W2CrSi2C5 in P3m1, on the lattice of W2HfSi2C5 / r2SCAN / net magnetic moment 0.2 μB/atom
CoNiAgIr in Pmm2, lattice parameters set to CoNiAgCu values / r2SCAN+rVV10 / net magnetic moment 0.8 μB/atom
Fe2CoPtNi2 in P4mm, -1.6% equibiaxial strain in (110) / PBEsol+SOC / net magnetic moment 1.4 μB/atom
MoPt2Co in P4/mmm / OFR2 / net magnetic moment 0.6 μB/atom
Mn3FeAl6 in Amm2 / PBEsol / net magnetic moment 0.4 μB/atom
MnIr2 in Cmmm / LDA (VWN) / net magnetic moment 0.7 μB/atom
SnFe3Ge2 in P6/mmm / r2SCAN / net magnetic moment 1.1 μB/atom
Ba2FeSbO6 in Fm-3m / LDA+U (remark: not the ground state) / net magnetic moment 0.5 μB/atom
CrSn4 in Im-3m / PBEsol / net magnetic moment 0.5 μB/atom
gamma′-Ni3Al in Pm-3m, +1.6% equibiaxial strain in (001) / HSE06 / net magnetic moment 0.3 μB/atom; vs lab value: unstrained Ni3Al (Pm-3m): net moment = 0.0563 μB/atom (at a low temperature)
MnCoNiMg in F-43m / LDA+SOC / net magnetic moment 1.0 μB/atom
MoVS2Se2 in P-6m2 / rVV10 / net magnetic moment 0.1 μB/atom
YMnFeGe2 in I-4m2 / PBEsol / net magnetic moment 0.6 μB/atom
Ca2CoO3 in P-3m1 / r2SCAN / net magnetic moment 0.5 μB/atom
Y2Ti3MnAl4C2 in Fmmm / AM05 (remark: not the ground state) / net magnetic moment 0.1 μB/atom
MnAlTe in F-43m / LDA (remark: not the ground state) / net magnetic moment 1.2 μB/atom